Cu3SbS4 (space group I-43m), on the lattice of Na3SbS4 by HSE => calculated energy band gap 1.24 eV [measured: unstrained Cu3SbS4 (famatinite, I-42m): band gap 0.74 eV (298 K)]
LaGaO₃ (space group I4/mcm), fixed LaAlO₃ cell by HSE => calculated energy band gap 5.01 eV [measured: unstrained LaGaO3 (orthorhombic perovskite, Pnma): band gap 4.4 eV]
SrAgOF (space group P4/nmm), under 2 GPa pressure by HSE06@PBE => calculated energy band gap 1.60 eV
NiPS₃, isolated sheet by GGA-PBEsol (remark: not the ground state) => calculated energy band gap 0.00 eV
Ba₂ZrSnO₆ (space group P4/mmm) by PBE0 => calculated energy band gap 5.79 eV [measured: BaZr0.5Sn0.5O3 (alloy, Pm-3m): band gap 4.2 eV (UV-vis diffuse reflectance at room temperature)]
MnFe₂Al (space group I4/mmm), biaxially strained by -0.75% in the (100) plane by GGA-PBEsol (remark: doubtful: the gap is so narrow that the bands may be crossed or inverted) => calculated energy band gap 0.02 eV
InAlO₃ (space group R3c), under biaxial strain of +2% in the (0001) plane, other dimensions fixed by HSE06@PBE => calculated energy band gap 3.53 eV
SnTiO₄ (space group I4₁/amd) by r2SCAN0 => calculated energy band gap 5.62 eV